Calculated properties

Task: estimate the r²SCAN0 result for Ti2Ge5C7 (R3m, rhombohedral) ((0001) in-plane biaxial strain of -2.4%).
Answer: theoretical smallest direct gap 2.863 eV

Task: estimate the PET-OMat-S (machine-learned potential) result for SbTe2 (C2/m, monoclinic) (using the AsTe2 cell parameters) (remark: without LO-TO splitting).
Answer: top optical phonon 158 cm-1

Task: estimate the OFR2 result for Ti3HfAl2C2 (P3m1, trigonal).
Answer: theoretical band gap 0.0 eV

Q: What does HSE12s give for RuSi (P21/c)?
A: The theoretical band gap is 0.0 eV.
In the lab, RuSi (P213) shows a band gap of 0.26 eV (electrical transport).

Q: What does PET-OMat-S (machine-learned potential) give for In4AlP2As3 (R3m)?
A: The shear modulus (Hill average) is 29.65 GPa, the Young's modulus (Hill average) is 75.26 GPa, the elastic constant C11 is 99.53 GPa, the elastic constant C12 is 34.56 GPa, the elastic constant C13 is 28.25 GPa and the elastic constant C33 is 107.8 GPa.

Task: estimate the PBEsol result for Y2AlSi2 (Immm, orthorhombic).
Answer: volume 20 Å³/atom
Experimentally, it has a volume of 20.17 Å³/atom (diffraction).

Task: estimate the PET-OMat-S+D3(BJ) (machine-learned potential) result for wurtzite AlAs (P63mc, hexagonal) (P = 1 GPa).
Answer: mean lattice thermal conductivity at 300 K 62.29 W/(m K), lattice thermal conductivity across the c axis at 300 K 60.84 W/(m K), lattice thermal conductivity along the c axis at 300 K 65.19 W/(m K) and mean lattice thermal conductivity at 300 K with a single isotope of each element 62.29 W/(m K)
Experiment gives AlAs (F-43m) at ambient pressure a thermal conductivity of 0.91 W/(cm K) and a thermal conductivity of 91 W/(m K) (300 K, handbook value). Experiment gives AlAs (zincblende, F-43m) at ambient pressure a thermal conductivity of 91 W/(m K) (298 K).

Q: What does PET-OMAD-S (machine-learned potential) give for La2Ru2GeSi (P4mm, tetragonal) (P = 6 GPa)?
A: The lowest optical phonon at the zone centre (negative if imaginary) is 86.36 cm⁻¹.

Q: What does WC give for HfTiNbCu (P4mm)?
A: The energy of formation is 0.0 eV/atom.

Q: What does r²SCAN+D3(BJ) give for NaPt2Se3 (R-3m, rhombohedral)?
A: The theoretical band gap is 0.8 eV.

Task: estimate the HSE06 result for ZrV2GaN (Cmcm).
Answer: volume 13 Å³/atom

Task: estimate the HSE12s+SOC result for Ta2Nb2CN (P3m1, trigonal).
Answer: volume 14 Å³/atom

Task: estimate the r²SCAN+rVV10 result for Nb2NiAl3 (R-3m).
Answer: theoretical band gap 0.0 eV

Task: estimate the r²SCAN-L result for Nb2PdSi2 (Immm, orthorhombic).
Answer: theoretical band gap 0.0 eV

Task: estimate the r²SCAN+D3(BJ)-ATM result for In2AlGa3P6 (P1, triclinic).
Answer: mean electronic relative permittivity 9.137 and long-wavelength refractive index (mean over directions) 3.023

Q: What does AM05 give for AgIn2BiI6 (R3, rhombohedral)?
A: The bulk modulus is 22 GPa.